Calculated properties

With mBEEF, we obtain for C18H10Cl2O2S2 in P-1 a computed band gap of 1.54 eV. In experiments on C18H10Cl2O2S2 (P-1), the optical gap is 2.08 eV (295 K, optical spectroscopy).
Calculations on PbPtSr in P-6m2 with PBEsol yield a density of states within about 0.2 eV of the Fermi level of 0.530 states/eV per atom, a mean Fermi velocity of 6.271 10⁵ m/s and an energy relative to the P213 structure of -19.12 meV/atom.
With LDA, we obtain for SnAl2Fe3 in P-3m1 a net magnetic moment of 0.16 μB/atom.
Calculations on Au2Pd in C2/m (-3.6% uniaxial strain along [010]) with PBEsol (remark: doubtful) yield an energy relative to the unstrained cell of 3.906 meV/atom.